* Lu2Si2O7 (space group P41212, no. 92), neutral O vacancy defect (site 4 of 4), 44-atom supercell: HSE06 calculated maximum gap around the Fermi energy 4.345 eV, calculated energy gap between occupied and unoccupied states 4.345 eV; vs measured: undoped Lu2Si2O7 (C2/m): optical gap = 7.15 eV (10 K, exciton peak in synchrotron VUV luminescence excitation)
* Zn2PbCs2S4 (space group C2/m, no. 12): HSE06 minimum nearest-neighbour distance 2.289 Å
* Rb5AgO2Te (space group P4/mmm), Zn substituting for Ag, 1 in 4: PBEsol total magnetic moment per cell 0.926 Bohr magnetons, largest on-site spin moment 0.020 Bohr magnetons
* half-Heusler PdZrGe, (110) slab, t_film = 8.6 Å: r²SCAN mean nearest-neighbour distance 2.592 Å, distance between the top and bottom atomic planes of the slab 6.562 Å, minimum nearest-neighbour distance 2.557 Å
* LiCsI2 (space group P4/nmm, no. 129), (001) slab, t_film = 10.5 Å: evGW0@PBEsol calculated band gap 5.99 eV
* PtTa8 (space group I4/mmm, no. 139), neutral H interstitial defect, tantalum-rich, 27 atoms/cell: MACE-MPA-0 (machine-learned potential) formation energy E_f -0.28 eV
* Ga2GeO5 (space group Pnnm), Cr substituting for Ge, 1 in 4: PBEsol (remark: doubtful) calculated maximum gap around the Fermi energy 1.397 eV
* InZn2Mg3 (space group P4/mmm, no. 123), (110) slab, t_film = 4.6 Å: r²SCAN+SOC work function φ 3.93 eV